DFT results

Cu4ZrIn (space group No. 216) was studied in mBEEF, where its calculated Eg equals 0.00 eV.

SnCrS2 (space group No. 166) (spins up-up-down) was studied in PBEsol, where its magnetic moment equals 0.24 Bohr magnetons per atom.

NiCoPt2Ge2 (space group No. 115) was studied in vdW-DF-C09 (remark: doubtful: it includes the strain energy of another functional's geometry), where its formation energy equals -0.27 eV/atom.

EuCu2Ga2 (space group P4/nmm) was studied in HSE06, where its formation energy equals -0.32 eV/atom.

PtNb2Zr3 (space group No. 65) was studied in PBEsol, where its formation energy equals -0.31 eV/atom.

TaRuNiPt (space group Pmmm) was studied in SevenNet-0 (machine-learned potential), where its G_Hill equals 61.47 GPa, its VRH-averaged elastic modulus E equals 170.6 GPa, its Poisson's ratio νH in the Hill approximation equals 0.388, its longitudinal acoustic velocity (polycrystalline average) equals 4.672 km s⁻¹, its polycrystalline shear wave velocity equals 2.001 km s⁻¹ and its ΘD (elastic) equals 276.2 K.

CuMo2Ti3 (space group No. 123) was studied in PBEsol, where its incompressibility equals 164 GPa.

Cu3S2Se (space group No. 160) was studied in PET-OMat-S (machine-learned potential) (remark: without LO-TO splitting), where its highest optical phonon frequency at Γ equals 311 cm-1.

cinnabar (mercuric sulfide) (-1.5% biaxial strain in the (11-20) plane) was studied in r²SCAN+D3(BJ), where its cell volume per atom equals 23.7 Å³/atom. Experimentally, unstrained HgS (P3221) has a volume of 23.55 Å³/atom (diffraction).

Al2CoRh (space group No. 221) was studied in r²SCAN (remark: doubtful: it includes the strain energy of another functional's geometry), where its configurational energy (Fm-3m ordering taken as zero) equals -21.95 meV atom⁻¹.

Within SG4, Zr5Si4 (space group R-3m) (+2.25% biaxial strain in the (0001) plane) is found to have a cell volume per atom of 19.7 Å³/atom.

Within PET-OMAD-S (machine-learned potential), Sn4AgAu2 (space group No. 166) is found to have a formation energy of -0.13 eV/atom.

C54H58Ge2 (space group P-1) was studied in PET-OMAD-S+D3(BJ) (machine-learned potential), where its cell volume per atom equals 8.9 Å³/atom.

Within PBEsol, SnGa4Sb2Se (space group No. 121) (remark: without LO-TO splitting) is found to have a highest optical phonon frequency at Γ of 229 cm-1.

Ga2NbHf2 (space group No. 127) was studied in PBEsol, where its incompressibility equals 146 GPa.

YWO4 (space group Cmmm) (+3% biaxial strain in the (010) plane) was studied in TASK, where its density of states within about 0.2 eV of the Fermi energy equals 0.412 states/eV per atom.